Simulation summary

* triclinic C30H32N2O2 (P-1, #2), 3 GPa: rVV10 (remark: doubtful: the cell isn't fully relaxed) average volume per atom 7.4 Å^3/atom [observed: C30H32N2O2 (P-1) at ambient pressure: volume = 9.14 Å³/atom (293 K, diffraction)]
* cubic Pt7Cu (Fm-3m, #225), uniaxial strain ∥ [111]: +2%: HSE computed electronic band gap 0.00 eV
* triclinic C6H8N10O10 (P-1, #2), +0.8% (010) biaxial strain: PBEsol+D3(BJ) computed electronic band gap 2.47 eV
* Mg2Zn2STe3 (R3m): HSE stiffness matrix element C33 87.27 GPa, stiffness matrix element C44 15.56 GPa, Poisson's ratio from the Hill-averaged bulk and shear moduli 0.328, longitudinal sound speed in the polycrystalline material 3.964 km/s, S-wave velocity of the polycrystalline material 2.006 km/s, ΘD (elastic) 218.5 K
* orthorhombic HfZr2TiS8 (C222, #21): HSE computed electronic band gap 0.66 eV
* Cr2Ir (Cmcm): MACE-MPA-0 (machine-learned potential) (remark: without LO-TO splitting) ω_max(Γ) 221 1/cm
* triclinic C18H10F6 (P-1, #2), 4 GPa: HSE06+D3 computed Eg (direct) 1.723 eV
* monoclinic La2Co2CSi2 (C2/m, #12): r²SCAN enthalpy of formation -0.60 eV/atom
* V5Si (Cmmm), at 5 GPa: N12 D(E) averaged from about 0.2 eV below to about 0.2 eV above EF 0.982 states/eV per atom
* rhombohedral Rb2SnSe2O8 (R-3m, #166): revTPSS average volume per atom 16.4 Å^3/atom
* anatase titanium dioxide, under +1.12% shear between [001] and [100]: r²SCAN effective mass of electrons 0.63 m0 [observed: unstrained TiO2 (anatase, I41/amd): electron mass = 1 m_e (single crystal)]
* monoclinic SrTiN2O8 (C2/c, #15), -1.2% (100) biaxial strain: GGA-PBEsol computed electronic band gap 2.23 eV
* rhombohedral Ga3AlBN5 (R3m, #160): GGA-PBEsol directionally averaged hole effective mass (harmonic mean) 0.567 m0
* monoclinic Ca3Mn2N4 (C2/m, #12), AFM, alternating (010) planes: SOGGA magnetic moment per atom 0.00 μB per atom
* rhombohedral Sc2FeCo3 (R-3m, #166): AM05 enthalpy of formation -0.33 eV/atom
* tetragonal CoPdSi (P4/nmm, #129), cell parameters taken from PdPtSi: HSE D(E) averaged from about 0.2 eV below to about 0.2 eV above EF 0.332 states/eV per atom